Simulation summary

When the Zr2HfCN2 (100) surface [I4/mmm] (9.7 Å thick film) is calculated with HSE, the theoretical band gap is 0.0 eV.

When a (10-11) film of AgPt (thickness ≈ 9 Å, indexed as {20-21} in the underlying hexagonal cell, Zn substituted for the outermost Ag) is calculated with HSE, the theoretical band gap is 0.0 eV.

When MgGeSb2 [I-42d] is calculated with HSE, the theoretical band gap is 0.9 eV.

We ran DFT-LDA on NbFeSe2 [P21/c] and found that its theoretical band gap is 0.0 eV.

As measured, bulk CoGeTe (orthorhombic, Pbca) has a band gap of 0.6 eV (approximate). When the CoGeTe (001) surface [Pbca] (16.5 Å thick film) is calculated with GGA-PBEsol (remark: doubtful: the gap is so narrow that the bands may be crossed or inverted), the theoretical band gap is 0.1 eV.

When Pt2RhMg3 [P-3m1] is calculated with optPBE-vdW, the theoretical band gap is 0.0 eV.

When a (100) film of Hf2Co2In (about 7 Å thick (on the ordered crystal's own axes)) is calculated with PBEsol+DMFT, the theoretical band gap is 0.0 eV.

When the double perovskite PtCoLa2O6 (010) surface (5.8 Å thick film) is calculated with HSE, the theoretical band gap is 1.1 eV.

We ran WC on the (001) surface of Ta6WC7 [C2/m] (13.9 Å film) and found that its theoretical band gap is 0.0 eV.

We ran PBEsol+D3(BJ) on the LaSbP2 (010) surface [Cm] (11.9 Å thick film) (remark: doubtful: the gap is so narrow that the bands may be crossed or inverted) and found that its theoretical band gap is 0.1 eV.

We ran r²SCAN on the Sn2InSb (110) surface [I-42d] (7.0 Å thick film) and found that its theoretical band gap is 0.0 eV.

We ran PBEsol+SOC on the (110) surface of WMnFeAl [F-43m] (4.1 Å film) and found that its theoretical band gap is 0.0 eV.

When the Rh3Cr (100) surface [I4/mmm] (5.6 Å thick film) is calculated with TASK (remark: doubtful), the theoretical band gap is 0.0 eV.

We ran evGW0@r²SCAN on HfCa6S8 [Fm-3m] and found that its theoretical band gap is 4.2 eV.

We ran HSE on V4InC2Sb [P-6m2] and found that its theoretical band gap is 0.0 eV.

We ran PBE0@PBE on the BeMgSe2 (11-20) surface [P3m1] (11.6 Å thick film) and found that its theoretical band gap is 4.6 eV.

When the AlZnPdRh (110) surface [P4mm] (10.7 Å thick film) is calculated with HSE, the theoretical band gap is 0.0 eV.

We ran HSE06+D3(BJ) on a sheet of VSe2 [P6_3/mmc] (4-layer) and found that its theoretical band gap is 0.0 eV.

Measurements on bulk RuO2 (P42/mnm) find a band gap of 0 eV (a metal, no gap). When the RuO2 (110) surface [P4_2/mnm] (6.3 Å thick film) is calculated with PBEsol+DMFT, the theoretical band gap is 0.0 eV.

We ran HSE on Au2Sr4BaO8 [I4/mmm] and found that its theoretical band gap is 3.0 eV.

When the Sn3Ni (0001) surface [P6_3/m] (7.9 Å thick film) is calculated with HSE, the theoretical band gap is 0.0 eV.

We ran HSE06@PBE on Bi2O2ClBr [P4mm] and found that its theoretical band gap is 3.3 eV.

We ran HSE06+D3(BJ) on Al2Te2S3 [C2/m] and found that its theoretical band gap is 1.2 eV.

When the Ni2PtFe3 (100) surface [Cmmm] (7.2 Å thick film) is calculated with GGA-PBEsol, the theoretical band gap is 0.0 eV.